Computed values

According to r2SCAN, monoclinic hafnium oxide has an a of 5.091 angstrom, a b of 5.160 angstrom and a c lattice constant of 5.267 angstrom. As measured, it has a = 5.116, b = 5.172, c = 5.295 Å (on the paper's own axes).
According to r2SCAN, the (100) tetragonal rutile tin dioxide surface (thickness t = 4.8 Å) has a VBM depth below vacuum of 8.41 eV. In experiments on SnO2 (P42/mnm), the ionisation energy is 7.9 eV (valence band maximum relative to vacuum).